Q: What does HSE give for LiCd2GaSe3S in Cm (Cm order with 67% unlike pairs)?
A: The mean atomic volume is 25 Å3/atom.

Experiment gives Pu (P21/m) a volume of 20.03 Å³/atom (diffraction).
Task: estimate the r²SCAN result for ε-Pu in Im-3m (remark: not the ground state).
Answer: mean atomic volume 29 Å3/atom

Task: estimate the rVV10 result for ReWZr2S8 in P3m1.
Answer: mean atomic volume 21 Å3/atom

In the lab, C5H4O3 (P21/c) at ambient pressure shows a volume of 10.32 Å³/atom (293 K, diffraction).
Q: What does HSE06+D3 give for C₅H₄O₃ in P2₁/c, #14 (P = 2 GPa)?
A: The mean atomic volume is 9 Å3/atom.

Q: What does GGA-PBEsol give for FeAg2CuO4 in P2/m (remark: doubtful)?
A: The mean atomic volume is 11 Å3/atom.

Task: estimate the GGA-PBEsol result for La₃Ru₂Ge₃ in C2/m, #12 (under biaxial strain of +1% in the (010) plane).
Answer: mean atomic volume 23 Å3/atom

In the lab, USi3 (Pm-3m) shows a volume of 16.44 Å³/atom (diffraction).
Q: What does GGA-PBEsol give for uranium trisilicide in Pm3̄m, #221?
A: The mean atomic volume is 16 Å3/atom.

Q: What does PET-OMat-S (machine-learned potential) give for Sb₂GaP₃ in Immm, #71?
A: The mean atomic volume is 21 Å3/atom.

Q: What does GGA-PBEsol give for Ti4CoCu3 in Pmm2?
A: The mean atomic volume is 14 Å3/atom.

Q: What does SevenNet-0 (machine-learned potential) give for SnCd₃STe₃ in P3m1, #156 (under biaxial strain of +0.8% in the (112̄0) plane)?
A: The mean atomic volume is 35 Å3/atom.

Q: What does SevenNet-l3i5 (machine-learned potential) give for TiNb₂Ru₄Al in R3̄m, #166 (R3̄m ordered phase, 50% dissimilar pairs)?
A: The mean atomic volume is 15 Å3/atom.

Task: estimate the HISS result for Sr₂LiAuIn₄ in Amm2, #38.
Answer: mean atomic volume 26 Å3/atom

Task: estimate the r²SCAN result for MgCd₂Te₃ in Cc, #9.
Answer: mean atomic volume 35 Å3/atom

Q: What does MACE-MPA-0 (machine-learned potential) give for Ni₂CoAl₄ in P4/mmm, #123?
A: The mean atomic volume is 13 Å3/atom.

Q: What does GGA-PBEsol give for Cd₂Sc₃AlO₈ in R3̄m, #166?
A: The mean atomic volume is 12 Å3/atom.

In experiments on unstrained HfN (Fm-3m), the volume is 11.53 Å³/atom (diffraction).
Task: estimate the WC result for rocksalt hafnium(III) nitride in Fm3̄m, #225 (-1.2% strain applied along the [111] axis).
Answer: mean atomic volume 11 Å3/atom

Q: What does r²SCAN+D3(BJ) give for NbOBrI₂ in C2/m, #12 (P = 1 GPa)?
A: The mean atomic volume is 28 Å3/atom.

Task: estimate the r²SCAN result for MAX-phase niobium gallium carbide (+0.5% strain applied along the [0001] axis).
Answer: mean atomic volume 14 Å3/atom

Q: What does vdW-DF-cx give for CdSnMg2O4 in Pmm2 (remark: doubtful: it relaxed to a cell whose proportions differ from the given one's by over 8%)?
A: The mean atomic volume is 15 Å3/atom.

Q: What does r²SCAN give for CoPdAu₂In in P3m1, #156 (+1% strain applied along the [0001] axis)?
A: The mean atomic volume is 18 Å3/atom.

Q: What does r²SCAN give for Nb₁₅V in Cmmm, #65?
A: The mean atomic volume is 18 Å3/atom.

Task: estimate the GGA-PBEsol result for TaTiCo₂ in P4/mmm, #123 (-1.5% strain applied along the [001] axis).
Answer: mean atomic volume 13 Å3/atom

Q: What does GGA-PBEsol give for MgCd₃Zn₂Se₆ in Cm, #8 (under biaxial strain of -1% in the (001) plane)?
A: The mean atomic volume is 26 Å3/atom.

Q: What does DFT-LDA give for carbon bisulfide in P4₂/mnm, #136?
A: The mean atomic volume is 23 Å3/atom.

Q: What does r²SCAN give for L10 NiPt in P4/mmm (-1.2% biaxial strain in the (100) plane)?
A: The mean atomic volume is 13 Å3/atom.

Task: estimate the r²SCAN result for Sc₅GaTe₄ in I4/m, #87 (P = 0.5 GPa).
Answer: mean atomic volume 25 Å3/atom

Q: What does GGA-PBEsol give for Na₂TeF₆ in P312, #149?
A: The mean atomic volume is 15 Å3/atom.

Q: What does SOGGA11 give for Cs2NaTiCl6 in Fm-3m (at 3 GPa)?
A: The mean atomic volume is 32 Å3/atom.

Q: What does GGA-PBEsol give for Ag₄NiIn₃ in P2/m, #10 (under biaxial strain of +2% in the (100) plane)?
A: The mean atomic volume is 18 Å3/atom.

Q: What does GGA-PBEsol give for Be₃Zn₃Se₅Te in P3m1, #156?
A: The mean atomic volume is 21 Å3/atom.

Q: What does PET-OMat-S (machine-learned potential) give for Sr₃TiFe₂O₉ in P4/mmm, #123 (-0.8% strain applied along the [110] axis)?
A: The mean atomic volume is 12 Å3/atom.

Task: estimate the vdW-DF3-opt1 result for CaLaCu₂Pb₂ in P3̄m1, #164.
Answer: mean atomic volume 24 Å3/atom